{"compound": "1T-TiSe2", "space_group": "P-3m1, #164", "system": "pressure: 4 GPa, input cell: octahedrally coordinated 1T", "method": "r2SCAN+D3(BJ)", "volume [Å³/atom]": 20.0, "experiment": "TiSe2 (P-3m1) at ambient pressure: volume 21.80 Å³/atom (diffraction)"}
{"compound": "alpha-Ta2C", "space_group": "P-3m1, #164", "system": "under biaxial strain of -1.5% in the (11-20) plane", "method": "PET-OMat-S (machine-learned potential)", "ΔE vs. the undeformed cell [meV/atom]": 9.956, "avg. in-plane stress (+ = tension) [GPa]": -7.828}
{"compound": "In2SnF6", "space_group": "Fm-3m, #225", "method": "PET-MAD-S 1.6 (machine-learned potential)", "E_form [eV atom⁻¹]": -2.32}
{"compound": "V2NbGa2", "space_group": "P4/mbm, #127", "system": "-2.4% axial strain in the [110] direction", "method": "SevenNet-0 (machine-learned potential)", "remark": "doubtful: it relaxed to a cell whose proportions differ from the given one's by over 8%", "ΔE vs. the undeformed cell [meV/atom]": 2.495, "uniaxial tensile stress (negative in compression) [GPa]": -2.230}
{"compound": "UAsTe", "space_group": "P4/nmm", "method": "DFT (PBEsol)", "a [Å]": 4.072, "c [Å]": 8.653, "ρ_calc [g/cm³]": 10.20, "nearest-neighbor distance averaged over all atoms [Å]": 2.968, "minimum first-shell coordination distance d_min of As [Å]": 2.879, "maximum distance from As to its first-shell neighbors [Å]": 2.958, "experiment": "a = 4.167, c = 8.764 Å (diffraction); UAsTe (UGeTe type, I4/mmm): density 9.836 g/cm³ (X-ray diffraction)"}
{"compound": "Sc4SeSTe4", "space_group": "Pm, #6", "method": "OFR2", "orientationally averaged effective hole mass (harmonic average) [mₑ]": 0.288}
{"compound": "HfVO4", "space_group": "P-421m", "system": "on the lattice of HfNbO4", "method": "mBEEF", "remark": "doubtful: the cell isn't fully relaxed", "net magnetic moment μ [μB per atom]": 0.17}
{"compound": "Mn4GaC2As", "space_group": "P-6m2, #187", "system": "at 1.5 GPa", "method": "DFT-LDA", "N(E) within ~0.2 eV of EF [states/eV per atom]": 0.677, "spin polarisation of the electronic states near the Fermi level [%]": -21.45, "largest single-site spin moment (m_max) [μB]": 1.660}